Simulation summary

Within GGA-PBEsol, Br2N2Sr2Ti (I4/mmm) (at 10 GPa) is found to have a mean atomic volume of 16.9 Å³/atom. MoNb3O6 (R3) (+1% biaxial strain in the (0001) plane) was studied in CHGNet 0.3.0 (machine-learned potential), where its mean atomic volume equals 12.0 Å³/atom. Within GGA-PBEsol, Ag2In3 (C2/m) (at 0.5 GPa) is found to have a mean atomic volume of 20.9 Å³/atom. SiSn (P3m1) (-1% biaxial strain in the (11-20) plane) was studied in MACE-MPA-0 (machine-learned potential), where its mean atomic volume equals 27.1 Å³/atom. Within PW91, ZrTa2VN4 (Cmmm) (at 3 GPa) (remark: doubtful) is found to have a mean atomic volume of 10.6 Å³/atom. Within GGA-PBEsol, Hg2SSe (P-4m2) is found to have a mean atomic volume of 27.1 Å³/atom. Within PET-OMat-S (machine-learned potential), GaN (gallium(III) nitride) (-1% biaxial strain in the (0001) plane) is found to have a mean atomic volume of 11.6 Å³/atom. As measured, unstrained GaN (P63mc) has a volume of 11.52 Å³/atom (diffraction). Li3CuC2O6 (C2/m) (at 12 GPa) was studied in GGA-PBE, where its mean atomic volume equals 8.4 Å³/atom. Within LDA, In3N4Sc (Cm) is found to have a mean atomic volume of 14.8 Å³/atom. Ge4SiSn (C2) was studied in GFN1-xTB (tight binding), where its mean atomic volume equals 22.4 Å³/atom. Within GGA-PBEsol, GeO8Sn3 (Immm) (+1.5% biaxial strain in the (100) plane) is found to have a mean atomic volume of 11.7 Å³/atom. NiRu3 (Cmc2_1) was studied in PET-OMat-S (machine-learned potential), where its mean atomic volume equals 13.1 Å³/atom. Within optB88-vdW, AgAlNi2 (F-43m) is found to have a mean atomic volume of 13.2 Å³/atom. Within MACE-MPA-0 (machine-learned potential), Te4V3 (P6_3/m) (remark: doubtful: it relaxed to a cell whose proportions differ from the given one's by over 8%) is found to have a mean atomic volume of 25.5 Å³/atom. In experiments on Te4V3 (C2/m), the volume is 22.29 Å³/atom (diffraction). Within MACE-MPA-0+D3(BJ) (machine-learned potential), Pt4S5Se3 (Cm) (at 4 GPa) is found to have a mean atomic volume of 19.1 Å³/atom. Al2SSe (P-6m2) was studied in PBE+D3(BJ), where its mean atomic volume equals 22.9 Å³/atom. Within GGA-PBEsol, P4Re2TaW (Amm2) is found to have a mean atomic volume of 14.3 Å³/atom. ThSbTe (P4/nmm) (+1% biaxial strain in the (001) plane) was studied in GGA-PBEsol, where its mean atomic volume equals 29.2 Å³/atom. CoCuNb (Imma) (+1.6% biaxial strain in the (001) plane) was studied in GGA-PBEsol, where its mean atomic volume equals 12.9 Å³/atom. K2PtSi2 (P-3m1) was studied in r²SCAN, where its mean atomic volume equals 37.3 Å³/atom. Within GFN1-xTB (tight binding), MoNbSe8W2 (Pmm2) (-3% uniaxial strain along [001]) is found to have a mean atomic volume of 18.3 Å³/atom. orthorhombic strontium stannate (Pnma) (+2% uniaxial strain along [010]) was studied in MACE-MPA-0 (machine-learned potential), where its mean atomic volume equals 13.8 Å³/atom. In the lab, unstrained SrSnO3 (Pnma) shows a volume of 13.07 Å³/atom (diffraction). Within PET-OMAD-S (machine-learned potential), Al2C3Hf5 (R-3m) is found to have a mean atomic volume of 15.5 Å³/atom. Within GGA-PBE, NbO4Ta (Cmmm) (at 9 GPa) is found to have a mean atomic volume of 11.7 Å³/atom. Within PET-MAD-S 1.6 (machine-learned potential), B2InP3 (R3) is found to have a mean atomic volume of 16.0 Å³/atom. Cr2CsF12K3 (P-4m2) was studied in PBE+U, where its mean atomic volume equals 17.9 Å³/atom. PdCo5Al6 (C2/m) was studied in MACE-MPA-0 (machine-learned potential), where its mean atomic volume equals 12.1 Å³/atom. Within RPBE, zinc-blende SiGe (F-43m) is found to have a mean atomic volume of 22.9 Å³/atom. Ag3Li2 (I4/mmm) was studied in GGA-PBEsol, where its mean atomic volume equals 15.4 Å³/atom. ScBiRu2O6 (R3) was studied in GGA-PBE, where its mean atomic volume equals 12.2 Å³/atom. Within GGA-PBE, HfWN2 (P4/mmm) is found to have a mean atomic volume of 10.9 Å³/atom. L12 Ni3Pt (Pm-3m) was studied in GGA-PBE, where its mean atomic volume equals 12.2 Å³/atom.